Simulation summary

* Ni3Si5P (space group P3m1, trigonal): SevenNet-0 (machine-learned potential) V/N 13.4 Å³/atom
* Cd3SeTe2 (space group P-3m1, trigonal): hybrid DFT (HSE06) calculated E_g 0.00 eV
* rock-salt CdS, starting from the Pmmn structure: PBE+D4 energy difference ΔE with respect to the zincblende phase 52.34 meV atom⁻¹
* In3AlP2N2 (space group Imm2): DFT (r2SCAN) energy relative to the Amm2 ordering -10.86 meV atom⁻¹
* VGa2 (space group P6422): MACE-MPA-0 (machine-learned potential) (remark: doubtful: the cell is unstable against strain in DFT) elastic tensor component C44 24.03 GPa, Poisson's ratio (Voigt–Reuss–Hill average) 0.343, longitudinal wave speed c_L in a polycrystal 5.083 km s⁻¹, S-wave velocity of the polycrystalline material 2.487 km s⁻¹, elastic Debye temperature θ_D 336.9 K
* Ga3PAs2 (space group Imm2): DFT (PBE) calculated E_g 0.91 eV
* Ba3Ge2 (space group P43212): PBE+D3(BJ) polycrystalline shear modulus in the Voigt-Reuss-Hill approximation 16.16 GPa, aggregate Young's modulus Y (VRH) 41.10 GPa, elastic tensor component C11 49.63 GPa, elastic tensor component C12 16.41 GPa, elastic tensor component C13 20.15 GPa
* PdFe (space group R-3m, rhombohedral): DFT (PBEsol) net magnetization 1.58 μB per atom; vs experimental value: PdFe (alloy, Fm-3m): saturation moment per atom 1.685 μB (magnetic induction)